Simulation summary

1. Ag2MgGeTe4 in I-42m, temperature: 900, bands: hse06, carriers: holes, doping: 19: r2SCAN's bands fitted to HSE06's (with spin-orbit coupling) electronic band gap used (HSE06 hybrid functional, spin-orbit effects included) 0.61 eV
2. MnPtBe in I4mm: r2SCAN meta-GGA (remark: the magnetic order is undecided) largest atomic magnetic moment 3.92 μB, magnetic polarization J 1.24 T, absolute DOS spin polarization at E_F 40 %, E(lowest non-FM order) − E(FM) 0.0 meV per magnetic atom
3. Zr5Cu4 in I4/mmm, (001) surface: r2SCAN meta-GGA E_surf 1.8 J/m²
4. layered LiCoO2 in R-3m: r2SCAN meta-GGA shear modulus 102 GPa, E 254 GPa [expt.: shear modulus = 80 GPa (pulse-echo ultrasound), Young's modulus = 198 GPa (pulse-echo ultrasound)]
5. ScTaC2 in R-3m: r2SCAN meta-GGA ρ_calc 8.87 g/cm^3, formation energy with respect to competing phases -38 meV/atom, cohesive energy E_c 7.63 eV per atom, Fermi-level density of states 0.12 per eV per atom
6. Lu3InO6 in Ia-3: r2SCAN meta-GGA shear modulus 67 GPa, E 178 GPa
7. Ti4GeSi7 in P-1: G0W0@r2SCAN hot-electron lifetime at 2 eV (G0W0) 8.3 fs, G0W0 electron inelastic mean free path at 2 eV 2.0 nm, G0W0 electron inelastic mean free path at 5 eV 0.9 nm, G0W0 quasiparticle lifetime of holes 2 eV below the Fermi level 11.3 fs, inelastic scattering length of holes at 2 eV in the G0W0 approximation 5.3 nm
8. LaNi2Si2 in I4/mmm: r2SCAN, from the optical spectrum conduction-electron plasma energy 4.68 eV
9. Zr2TiGeO8 in I-4: r2SCAN+rVV10 ρ_calc 5.66 g/cm^3, formation energy with respect to competing phases -3 meV/atom, cohesive energy E_c 6.88 eV per atom
10. (S12)(CO2) in P-1: HSE06+D3 cell volume per atom 23 Å³/atom
11. Tm3As2S3 (110) in I4/mmm: r2SCAN meta-GGA WF 3.4 eV
12. PtSeS in F-43m: HSE06 hybrid DFT calculated band-gap energy 1.6 eV
13. MnAlAsSe in Pmm2: r2SCAN meta-GGA cell volume per atom 24 Å³/atom
14. TlPrTe2 in R-3m, (10-17) surface: r2SCAN+rVV10 E_surf 0.4 J/m²
15. DyZrHg2 in Fm-3m: r2SCAN meta-GGA cell volume per atom 23 Å³/atom
16. Re2SeS3 in P-1: vdW-DF-cx ρ_calc 8.09 g/cm^3, formation energy with respect to competing phases 14 meV/atom